Simulation summary

Compound, Symmetry, Case, measured, Functional, Volume [A^3/atom]
Sc2PdRh, P4/mmm, -, -, r2SCAN, 17.2
TiIrCoAl, F-43m, -, -, HSE06, 13.5
monoclinic HfO2, P21/c, at 2 GPa, HfO2 (P21/c) at ambient pressure: volume = 11.53 Å³/atom (diffraction), r2SCAN, 11.3
In2GaNSb2, P3m1, -, -, PBEsol, 25.6
fluorite-type platinum dialuminide, -, uniaxially strained by -3.6% along [001], unstrained PtAl2 (Fm-3m): volume = 17.20 Å³/atom (diffraction), OFR2, 16.9
Rb2TeO4, I4/mmm, -, -, SevenNet-l3i5 (machine-learned potential), 17.4
ScGa4AlN6, P3m1, -, -, PBEsol, 11.7
Heusler MnCo2Sn, -, -, volume = 13.57 Å³/atom (diffraction), r2SCAN, 13.2
Ca2Pt3Si, R-3m, -, -, HISS, 17.8
ordered Rb0.5Na0.5O3, C2/m, -, -, HSE06, 15.8
In2H2I3Br, Fmm2, -, -, PBEsol, 29.7
Cs2TeN2, R-3m, -, -, MS-PBEl, 39.8
Ag2TeI4, I4/m, biaxially strained by +1.6% in the (100) plane, -, MACE-MPA-0 (machine-learned potential), 41.6
Ag2CdHfS2Te2, Fmm2, -, -, rev-vdW-DF2, 29.1
BeIn2SnAs2P2, C2, -, -, PBEsol, 23.6
Ag3Cu, P63/mmc, -, -, HSEsol+SOC, 15.7